SCAN run on Zr2HfGeO8 (Cm) (remark: doubtful) finished: hole conductivity effective mass (directional harmonic mean) = 7.714 m0
PBEsol run on Bi2AlGa (P3m1), -4.5% uniaxial strain along [0001] finished: density of states N(E) averaged over approximately EF ± 0.2 eV = 0.069 states/eV per atom, strain energy = 16.16 meV atom⁻¹, σ_uniaxial (tensile > 0) = -3.609 GPa
PW91 run on wurtzite MgO (P63mc) finished: theoretical Eg^dir = 3.465 eV; vs measured: MgO (NaCl type, Fm-3m): band gap 8.0 eV
PBEsol run on WZ AlAs (remark: without LO-TO splitting) finished: highest optical phonon frequency at Γ = 357 cm^-1; vs measured: AlAs (zinc blende, F-43m): highest zone-centre phonon 363 cm⁻¹ (Raman)
r2SCAN+rVV10 run on rocksalt NaBr (Fm-3m), +3% uniaxial strain along [001] finished: V/N = 25.7 Å³ per atom; vs measured: unstrained NaBr (Fm-3m): volume 26.64 Å³/atom (diffraction)
HSE06@PBE run on Mg3SeTe2 (Imm2), +2.25% biaxial strain in the (010) plane, other dimensions held finished: theoretical Eg^dir = 2.844 eV
PBEsol run on Al2LaN3 (P-3m1) finished: bulk modulus K = 172 GPa
HSE06@PBE run on Sn4S5Se3, two-dimensional structure finished: theoretical Eg^dir = 1.787 eV